DFT results

DFT-LDA run on Ta2AlC MAX phase (space group P63/mmc) finished: a-axis length = 3.049 Å, unit-cell edge length c = 13.748 Å [lab value: a = 3.07, c = 13.8 Å (MAX phase)]
AM05 run on inverse Heusler Fe2CoSi finished: a-axis length = 5.524 Å [lab value: a = 5.64 Å (polycrystal, 295 K, powder X-ray diffraction)]